According to PBE+U, Ag2MnSe2O8 in C2/c has a net magnetization of 0.00 μB per atom. At the DFT (PBEsol) level, SiO2 in P6222 (+1.2% (10-10) biaxial strain) shows an E_strain of 2.392 meV per atom and an average in-plane normal stress (+ tensile, − compressive) of 2.393 GPa. Experimentally, LaAlO3 (perovskite, R-3c) has a band gap of 5.6 eV. According to GW (G0W0 from PBE), cubic LaAlO3 in Pm-3m has a calculated minimum vertical band gap of 4.990 eV. According to vdW-DF, YAl3O6 in Cm (constrained to the ScAl3O6 lattice) (remark: doubtful) has a harmonic average of the effective mass of holes over crystal directions of 1.354 m₀. According to PET-OMat-S (machine-learned potential), InAlN2 in P3m1 (+3% uniaxial strain parallel to [0001]) has an atomic volume of 13.5 Å³ per atom. According to DFT (PBE), InGaN2 in R-3m (remark: doubtful: the gap is so narrow that the bands may be inverted) has an effective mass of electrons of 0.21 m₀. According to DFT (PBE), Sn2ZnS3 in P-3m1 (remark: without LO-TO splitting) has a maximum zone-center phonon frequency (no LO-TO splitting) of 240 cm-1. At the DFT-LDA level, alpha-GeSe in Pnma (remark: doubtful: it includes the strain energy of another functional's geometry) shows an energy difference ΔE vs. the rock salt (B1) structure of 18.36 meV per atom. At the PET-MAD-S 1.6 (machine-learned potential) level, La2Au3Sb in Pmm2 (-0.5% (001) biaxial strain) shows an atomic volume of 25.5 Å³ per atom. Experiment gives ScAlO3 (orthorhombic perovskite, Pnma) a bulk modulus of 218 GPa (298 K). At the DFT (PBEsol) level, ScAlO3 in R3c shows a bulk modulus K of 190 GPa. According to PBE+D3(BJ), Mo2SSe2Te in P21/m (-1.2% (001) biaxial strain) has an atomic volume of 20.4 Å³ per atom. According to rSCAN, Ti3MoS2Se6 in P3m1 (constrained to the W3MoS2Se6 lattice) has a DOS near E_F (about ±0.4 eV) of 0.275 states/eV per atom. At the r2SCAN meta-GGA level, HgSbSe2 in P3m1 shows a DOS near E_F (about ±0.2 eV) of 0.615 states/eV per atom and an average band velocity magnitude at E_F of 2.606 10⁵ m/s. At the DFT (PBE) level, ZrSiSe4 in P-4m2 (at a pressure of 4 GPa) shows a DOS near E_F (about ±0.2 eV) of 0.185 states/eV per atom. Measurements on BaSnO3 (Pm-3m) find a longitudinal speed of sound of 6.373 km/s (polycrystal, 95% dense, ultrasonic pulse-echo), a transverse speed of sound of 3.81 km/s (at 95% of the theoretical density, at room temperature, by ultrasonic pulse-echo, on a sintered polycrystal) and a Debye temperature of 497 K (single crystal, calorimetric, flux-grown, undoped). At the DFT-LDA level, cubic perovskite BaSnO3 shows a polycrystalline P-wave velocity of 6.425 km s⁻¹, a speed of sound (shear waves, polycrystal) of 3.760 km s⁻¹ and a θ_D^el of 517.7 K. According to DFT (PBE), TaMnNiAl in F-43m has an atomic volume of 13.4 Å³ per atom. At the RPBE level, CdZnS2 in Cm ([100]–[010] shear strain: +1.8%) shows a calculated minimum vertical band gap of 1.708 eV. At the DFT (PBEsol) level, SnGeSeTe in R3m shows a lattice parameter a of 4.182 Å, a cell length c of 20.87 Å, a ρ of 6.270 g/cm3 and a mean nearest-neighbour distance of 2.858 Å. At the DFT (PBE) level, alpha-Si3N4 in P31c (under biaxial strain of +1.5% in the (0001) plane, other dimensions fixed) shows a mean nearest-neighbour distance of 1.754 Å, a minimum first-shell coordination distance d_min of N of 1.747 Å and a longest N–X distance (X = first-shell neighbor) of 1.774 Å. According to DFT (PBE), InAlO3 in R-3c has an atomic volume of 10.3 Å³ per atom. At the DFT (PBEsol) level, Cr3Hf2ZrN6 in Amm2 (at a pressure of 8 GPa) shows a lattice parameter a of 4.324 Å, a b lattice parameter of 4.326 Å, a cell length c of 12.80 Å, a ρ of 9.547 g/cm3, a mean nearest-neighbour distance of 2.063 Å and a minimum first-shell coordination distance d_min of Zr of 2.164 Å. According to DFT (PBEsol), Li2MnCl4 in Fmmm (+1.5% (001) biaxial strain) has a maximum local spin moment of 4.544 μ_B. When unstrained TaO2F (Pm-3m) is measured, the optical gap is 4.1 eV (powder, diffuse reflectance). At the HSE06@PBE level, TaO2F in P42/mmc (-3% (001) biaxial strain) shows a calculated minimum vertical band gap of 4.475 eV. According to PBE+U, GdNi8P5 in Pmmn has a formation energy from the elements of -0.65 eV atom⁻¹.